| Compound | Space group | Case | experiment | Method | Remark | V/N [A^3/atom] |
|---|---|---|---|---|---|---|
| V3AuCu | I4mm | - | - | PET-OMat-S (machine-learned potential) | - | 14.0 |
| hafnium ruthenium boride HfRu₂B₂ | I4/mmm | pressure: 12 GPa | - | DFT-LDA | - | 11.2 |
| indium(II) sulfide | Pnnm | -3% (010) biaxial strain | unstrained InS (Pnnm): volume 23.29 Å³/atom (diffraction) | PET-MAD-S 1.6 (machine-learned potential) | - | 23.5 |
| gray tin (elemental tin) | - | +2.4% (001) biaxial strain | unstrained Sn (Fd-3m): volume 34.19 Å³/atom (diffraction) | r²SCAN+rVV10 | - | 35.7 |
| zinc diphosphide | Pna2₁ | - | ZnP2 (P43212): volume 19.82 Å³/atom (diffraction) | PET-OMat-S+D3(BJ) (machine-learned potential) | - | 19.4 |
| titanium ruthenium telluride TiRuTe | F-43m | - | - | r²SCAN+rVV10 | - | 18.8 |
| T′-La2CuO4 | I4/mmm | +1% biaxial strain in the (110) plane | unstrained La2CuO4 (Cmce): volume 13.63 Å³/atom (diffraction) | HSE06 hybrid DFT | - | 14.5 |
| yttrium indium gallium nitride YInGa₂N₄ | I-4 | - | - | vdW-DF-cx | - | 13.8 |
| BaSi₆N₈O | Imm2 | pressure: 3 GPa | - | r2SCAN meta-GGA | - | 11.7 |
| BiSb₃SeTe₅ | R3m | - | - | r²SCAN+D3(BJ) | - | 32.3 |
| ordered CaHf₀.₅Zr₀.₅Sb₀.₅P₁.₅ | Pm | pressure: 4 GPa | - | PET-MAD-S 1.6 (machine-learned potential) | - | 21.7 |
| LiBSe₂ | I-42d | - | - | DFT (PBEsol) | - | 17.4 |
| rock-salt PbSe | Fm-3m | - | volume 28.71 Å³/atom (diffraction) | r2SCAN meta-GGA | - | 29.5 |
| intermetallic Sc₂ZnAl | P4/mmm | +1% (110) biaxial strain | - | HSE06 hybrid DFT | - | 19.3 |
| Cu2Si | P4/nmm | - | - | PET-OMat-S (machine-learned potential) | - | 12.9 |
| titanium hafnium carbide Ti₄HfC₄ | I4/m | - | - | HSE06 hybrid DFT | - | 11.7 |
| C₂F₆O₃ | P-1 | - | volume 12.73 Å³/atom (diffraction) | r²SCAN+rVV10 | - | 11.5 |
| La2NiZn | R3m | - | - | r²SCAN+SOC | - | 25.8 |
| intermetallic MnAlPb | I4mm | - | - | HISS | doubtful: it relaxed to a cell whose proportions differ from the given one's by over 8% | 21.6 |
| Li₄CuNBrCl | Imm2 | -1% (010) biaxial strain | - | DFT (PBEsol) | - | 15.9 |
| GeSi2 | I-4m2 | -2% biaxial strain in the (001) plane | - | DFT-LDA | - | 20.2 |
| SbInS3 | R3c | - | - | vdW-DF | - | 26.9 |
| Cu8Se3O | F-43m | - | - | DFT (PBEsol) | - | 20.0 |
| lithium silver selenide LiAgSe | F-43m | - | - | PET-OMAD-S (machine-learned potential) | - | 19.3 |